Computed values

Crystal	Symmetry	Case	Functional	Remark	Result	measured
CdMg3ZnO5	Cm	-	PBE+D4	-	electron effective mass 0.27 mₑ	-
face-centered cubic Co	-	(110) surface, d_slab = 8.7 Å	PBE	-	magnetic moment 1.7 Bohr magnetons per atom	-
orthorhombic Sr2Ca2Sb2O	Imm2	-	B3LYP+D4	-	computed largest Eg near the Fermi energy 2.033 eV; computed highest occupied to lowest unoccupied eigenvalue gap 2.033 eV	-
trigonal TaWMo3P5	P3m1	As replacing P (site 4 of 5), 1 in every 20 substituted	LAK	-	DOS within ~0.4 eV of EF 0.374 states/eV per atom	-
rhombohedral TaS2	R-3m	2D sheet, 4L	r2SCAN+D3(BJ)	-	cleavage energy 0.5 J/m2	-
C54-TiSi2	-	(100) surface, d_slab = 6.0 Å	WC	doubtful: it includes the strain energy of another functional's geometry	surface energy σ 2.4 J/m2	-
tetragonal NiAl4	I4/m	(001) surface, d_slab = 5.8 Å	PBE	-	nearest-neighbor distance averaged over all atoms 2.587 Å; slab thickness between the outermost nuclei 4.237 Å; shortest nearest-neighbor distance 2.497 Å	-
Cu	-	(111) slab, around 8 angstroms thick, outermost copper swapped out for gold	LDA	-	E_vac − EF 5.4 eV	-
trigonal Hf3Ru2	P-3	Co replacing Ru (8-fold site), 1 in every 12 substituted	r2SCAN	-	ΔE_sub 0.0 eV	-
orthorhombic NaLiO8Cl2	Amm2	(010) surface, d_slab = 6.8 Å	PBE	-	CBM depth below vacuum 2.3 eV	-
orthorhombic Cs2ZnBr4	Pnma	Te replacing Br (site 3 of 3), 1 in every 16 substituted	SevenNet-0 (machine-learned potential)	-	ΔE_sub 2.3 eV	-
trigonal Sn2Si3C4Ge	P3m1	-	PET-OMat-S (machine-learned potential)	-	incompressibility 130 GPa	-
Ga4Se3S	P3m1	I substituting for Se (site 1 of 3), 1 in 12	r2SCAN+D3(BJ)	-	net spin magnetisation per cell 0.941 Bohr magnetons; largest atomic spin magnetic moment 0.051 Bohr magnetons	-
orthorhombic ordered CdS0.5Se0.5	Pmn2_1	-	PBEsol	-	formation energy -0.6 eV per atom	-
orthorhombic CrFeRh2	Pmmm	-	MACE-MPA-0 (machine-learned potential)	-	Hill shear modulus 96.38 GPa; E_VRH 245.5 GPa; VRH Poisson's ratio 0.274; speed of sound (longitudinal, polycrystalline) 5.605 km s⁻¹; transverse sound velocity vt of the polycrystalline aggregate 3.129 km s⁻¹; elastic-constant Debye temperature TD 438.6 K	-
cubic RhSn	P2_13	-	PBEsol	-	volume per atom 17 Å³ per atom	volume 16.90 Å³/atom (diffraction)